formula & space group & measured & theory & volume [Å³/atom] \\
\hline
calcium difluoride & Fm-3m & volume = 13.59 Å³/atom (298 K, diffraction) & PBEsol0 & 13.2 \\
MgB₂F₈ & C2/m & - & PET-MAD-S 1.6+D3(BJ) (machine-learned potential) & 11.2 \\
Hf2Ge & I4/mcm & - & DFT-PBEsol & 18.8 \\
InPb & Fddd & - & DFT-r2SCAN & 29.0 \\